BeGeF4 [P2_1] | r2SCAN+rVV10 | volume per atom: 13.0 Å^3/atom
Cr2O3 [P6_322] | r2SCAN+U | largest atomic magnetic moment: 2.44 μB | μ_0M_s: 0.00 T | energetic preference for ferromagnetism over the lowest-lying alternative ordering: -256 meV per magnetic atom; vs observed: Cr2O3 (R-3c): ordered moment 2.48 μB (for Cr, spherical neutron polarimetry)
Ti5Sb3 [P6_3/mcm] | PBEsol (remark: the magnetic order is undecided) | magnetization M: 0.09 μB per atom
LiTlCoS2 [I-4m2] | r2SCAN | E_form: -0.75 eV atom⁻¹
Sr3(SO4)2(TeO3) [P1] | HSE06 | calculated minimum direct band gap: 6.11 eV
Sr2Rh5B4 [Fmmm] | PBE | density: 7.64 g/cm³ | energy above the convex hull of competing phases: -1 meV/atom | cohesive energy E_c: 5.73 eV atom⁻¹ | density of states at the Fermi level: 0.44 per eV per atom
La3MgBi5 [P6_3/mcm] | r2SCAN | volume per atom: 30.8 Å^3/atom
KGdSiTe4 [P2_1] | r2SCAN+rVV10 (remark: the magnetic order is undecided) | largest atomic magnetic moment: 7.05 μB | μ_0M_s: 0.34 T | energetic preference for ferromagnetism over the lowest-lying alternative ordering: 0.0 meV per magnetic atom
CuTeSeBr [P2_1/c] | HSE06 | calculated bandgap energy: 1.82 eV
K4Hf3Sn2S10 [P-1] | r2SCAN+rVV10 | weight loss as sulfur in the first decomposition step: 5.1 %
LiBa2IO6 [Fm-3m], species: H2O | r2SCAN | energy released on H2O uptake: 0.64 eV per molecule | first-step H2O uptake by mass: 0.0 %
AuSnF8 [P-1], spin-restricted | PBE | volume per atom: 18.3 Å^3/atom